formula  space group  case  functional  remark  result  lab value
Hf2ZrS6  No. 164  +1.5% uniaxial strain along [1-100], other dimensions held  r2SCAN+D3(BJ)  without LO-TO splitting  highest optical phonon frequency at Γ 349 cm-1  -
TiPdSi4  Amm2  -  SevenNet-l3i5 (machine-learned potential)  -  heat of formation -0.34 eV per atom  -
Hf2SnSiO8  Cmm2  -  MACE-MPA-0 (machine-learned potential)  -  bulk modulus B_0 205 GPa  -
Hg2CdSTe2  No. 44  -  SevenNet-0 (machine-learned potential)  -  heat of formation -0.28 eV per atom  -
Pb2TaSnO6  P4/mmm  -  DFT-LDA  -  DOS within ~0.2 eV of E_F 0.376 states/eV per atom  -
AgInSTe  No. 9  P1 order with 67% unlike pairs  PBE0@PBE  -  calculated band gap E_g 1.61 eV  -
divanadium nitride  No. 141  +3.38% shear strain between [110] and [001]  MACE-MPA-0 (machine-learned potential)  -  strain energy 2.188 meV per atom; τ 1.937 GPa  -
ordered Ga0.75Al0.25As  No. 156  -  PET-MAD-S 1.6 (machine-learned potential)  -  volume 22.9 Å^3/atom  -
CaCo2O4  No. 62  +0.5% uniaxial strain along [100]  r²SCAN  -  distance from Ca to its farthest first-shell neighbor 2.439 Å; mean transverse strain ε_trans -0.111 %  -
RbLi4La  No. 191  -3% uniaxial strain along [0001]  GGA-PBE  -  DOS within ~0.2 eV of E_F 0.886 states/eV per atom  -
ordered In0.25Ga0.75N  No. 6  +2% uniaxial strain along [010], other dimensions held  GFN1-xTB (tight binding)  -  strain energy 2.721 meV per atom; σ (uniaxial, tension positive) 3.043 GPa  -
VSnSSe3  No. 156  -  TPSS  -  net magnetization 0.18 Bohr magnetons per atom  -
CoPdSi2  No. 4  -  GGA-PBE  -  DOS within ~0.2 eV of E_F 0.420 states/eV per atom  -
niobium arsenide  No. 109  -  GGA-PBEsol  -  volume 17.1 Å^3/atom  volume = 17.39 Å³/atom (diffraction)
manganese selenide  No. 166  +2% biaxial strain in the (0001) plane  HSE  -  calculated band gap E_g 2.61 eV  unstrained MnSe (NaCl type, Fm-3m): band gap = 2.5 eV
chromium tribromide  -  sheet, +1% biaxial strain in its plane  GGA-PBE  -  average nearest-neighbor distance ⟨d_NN⟩ 2.527 Å; z_max − z_min of the atomic positions 2.864 Å; distance from chromium to the closest atom in its first coordination shell 2.527 Å; distance from Cr to its farthest first-shell neighbor 2.527 Å  -
CoVTe4  No. 65  -  DFT-LDA  -  heat of formation -0.11 eV per atom  -
ZrSiO4  Cmmm  -  r2SCAN+D3(BJ)-ATM  -  calculated band gap E_g 1.96 eV  ZrSiO4 (amorphous): band gap = 6.0 eV
GeSSe  -  sheet, +2.4% uniaxial strain in its plane, at right angles to a shortest lattice vector  CHGNet 0.3.0 (machine-learned potential)  without LO-TO splitting  highest optical phonon frequency at Γ 271 cm-1  -
SnSi2  No. 164  -  PW91  -  heat of formation 0.20 eV per atom  -
silver nitrite  No. 44  +1.2% uniaxial strain along [100]  r2SCAN+D4  -  electron effective mass m* 1.73 m0  -
HfV2N3  P-3m1  -  GGA-PBEsol  -  volume 9.4 Å^3/atom  -
ice VIII (water)  -  +1% biaxial strain in the (001) plane, other dimensions held  PBE+D3(BJ)  without LO-TO splitting  highest optical phonon frequency at Γ 3454 cm-1  unstrained H2O (I41/amd): highest zone-centre phonon = 3477 cm⁻¹ (powder, 100 K, Raman scattering)
BaTeF6  No. 43  +2% uniaxial strain along [010]  r²SCAN  -  volume 16.1 Å^3/atom  unstrained BaTeF6 (Fdd2): volume = 16.11 Å³/atom (diffraction)
trigonal selenium  No. 154  -1% uniaxial strain along [0001]  PBE+D3(BJ)  -  electron effective mass m* 0.11 m0  -
HfWMo2N4  P2/m  -  PET-OMat-S (machine-learned potential)  without LO-TO splitting  highest optical phonon frequency at Γ 572 cm-1  -
HfVO4  No. 65  +1.6% uniaxial strain along [100], other dimensions held  r2SCAN+rVV10  -  net magnetization 0.17 Bohr magnetons per atom  -
InGa2Sb3  R3  -  revTPSS  doubtful: it includes the strain energy of another functional's geometry  heat of formation -0.05 eV per atom  -
Sn3Se5S  -  sheet, -1% biaxial strain in its plane  DFT-LDA  -  hole effective mass m_h* harmonically averaged over directions 0.373 m0  -
Ba2F2ClI  No. 99  +0.5% uniaxial strain along [110]  HSE06@PBE  -  calculated direct band gap 5.504 eV  -
ordered Ba0.5Sr0.5TiO3  No. 123  P4/mmm order with 33% unlike pairs  GGA-PBEsol  -  calculated band gap E_g 1.84 eV  Ba0.5Sr0.5TiO3 (alloy, Pm-3m): optical gap = 3.96 eV (film)
B2 PdMn  No. 221  -  MS2  not the ground state  net magnetization 2.27 Bohr magnetons per atom  -